Computed values

## scheelite-type strontium tungstate
PBEsol results
ΔH<sub>f</sub>: -2.71 eV atom⁻¹
expt.: formation enthalpy = -1639 kJ/mol (298 K, Barin's thermochemical tables)

## tetragonal LaOCl [P4/nmm]
vdW-DF2 results
ΔH<sub>f</sub>: -3.53 eV atom⁻¹
expt.: formation enthalpy = -1028 kJ/mol (powder, 298 K, oxide melt drop solution calorimetry)

## LaRhO<sub>3</sub> (lanthanum rhodate) [Pnma]
PBEsol results
unit cell dimension a: 5.770 Å
lattice parameter b: 7.831 Å
lattice parameter c: 5.426 Å
expt.: a = 5.7, b = 7.897, c = 5.524 Å (294 K, diffraction, on the paper's own axes)

## FeSi2 [Cmce]
optB88-vdW results
spin magnetic moment μ<sub>S</sub> on the iron atom: 0.00 μ_B

## scheelite-type hafnium germanate
vdW-DF3-opt2 results
ΔH<sub>f</sub>: -2.79 eV atom⁻¹

## half-Heusler HfPtSn
HSEsol results
unit cell dimension a: 6.291 Å
expt.: a = 6.31 Å (diffraction)

## chalcopyrite CuAlS2 [I-42d]
r2SCAN0 results
average volume per atom: 18.5 Å³ per atom
expt.: volume = 18.57 Å³/atom (diffraction)

## LiLuF4 [I41/a]
r2SCAN+rVV10 results
ΔH<sub>f</sub>: -4.05 eV atom⁻¹